crystal; space group; system; theory; result; lab value
PbMg2Cl6 (lead magnesium chloride); P-31m; -; MACE-MPA-0 (machine-learned potential); bulk modulus 31 GPa; -
CePtPO; P4/nmm; pressure: 4 GPa; DFT-PBEsol; volume 15.2 Å³/atom; -
AlGaNAs; Pmm2; Pmm2 ordered phase, 44% dissimilar pairs; MS0; density of states within about 0.4 eV of the Fermi level 0.118 states/eV per atom; -
Ag2MnSiSe4; I-4; -; PBEsol+SOC; net magnetic moment 0.00 μB/atom; -
Zn2Pd6B; Fm-3m; on the lattice of Mg2Pd6B; PET-MAD-S 1.6 (machine-learned potential); bulk modulus 125 GPa; -
Pd4Ag2AlZn; P4/mmm; -; r2SCAN+SOC; formation energy -0.51 eV/atom; -
TiZr3O8; P-4m2; on the lattice of HfZr3O8; DFT-HSE06; theoretical band gap 3.71 eV; -
PdNi7Si8 (palladium nickel silicide); Cm; -; DFT-r2SCAN; density of states within about 0.4 eV of the Fermi level 0.274 states/eV per atom; -
TiPd intermetallic; P4/nmm; in the TiAu lattice; AM05; "density of states within about 0.2 eV of the Fermi level 1.133 states/eV per atom; mean Fermi velocity 2.520 10⁵ m/s"; -
W2CrMo intermetallic; P4/mmm; -; DFT-r2SCAN; volume 14.8 Å³/atom; -
In3GaP3As; Cm; -; DFT-r2SCAN; "density 4.849 g/cm³; mean distance to the nearest neighbour 2.477 Å; lattice constant a 13.69 Å; lattice constant b 4.125 Å; lattice constant c 7.164 Å; β of the conventional cell 99.89 °"; -
rutile VO2; -; ferromagnetic alignment; DFT (LDA); largest spin moment on one atom 0.718 μB; -
Mg2Cd2HgTe5 (magnesium cadmium mercury telluride); Cm; under biaxial strain of +2% in the (001) plane; DFT-r2SCAN; "lattice constant a 15.57 Å; lattice constant b 4.716 Å; lattice constant c 11.25 Å; density 5.242 g/cm³; mean distance to the nearest neighbour 2.824 Å; shortest distance from Cd to its first shell of neighbours 2.848 Å"; -
Ag4Au4Al intermetallic; Cm; under biaxial strain of -2% in the (001) plane; DFT-PBEsol; "density of states within about 0.2 eV of the Fermi level 0.291 states/eV per atom; energy relative to the unstrained cell 4.449 meV/atom; mean in-plane stress, positive in tension -2.178 GPa"; -
Li; Im-3m; -; HSE03; volume 20.6 Å³/atom; volume = 21.61 Å³/atom (293 K, diffraction)
Mg3Ga2P4; C2/c; at 6 GPa; vdW-DF3-opt1; mean electron effective mass 0.32 m_e; -
Sc9Al3SO2; P-3m1; in the Y9Al3SO2 lattice; DFT-HSE06; theoretical band gap 0.00 eV; -
CsRb3Cd4O2Te4; P1; -; DFT-HSE06; theoretical smallest direct gap 2.317 eV; -
Mo3Mg intermetallic; Pm-3n; in the Mo3Zn lattice; HISS; bulk modulus 265 GPa; -
AlB2-type MoB2; -; -0.5% uniaxial strain parallel to [1-100]; PBEsol+DMFT; "largest lasting moment of a d shell in the paramagnet 0.154 μB; largest instantaneous moment of a d shell 1.744 μB; mass enhancement of the quasiparticles 1.136"; -
Ti4NbGa3; I4/mmm; -; DFT-r2SCAN; volume 16.0 Å³/atom; -
Sr2N; R-3m; -; rev-vdW-DF2; formation energy -0.69 eV/atom; -
Ti2FeCo9 intermetallic; P4/mmm; -; DFT-PBEsol; volume 11.0 Å³/atom; -
In2Ga3Al2N7 (indium gallium aluminum nitride); R3m; -; PET-OMat-S (machine-learned potential); volume 12.6 Å³/atom; -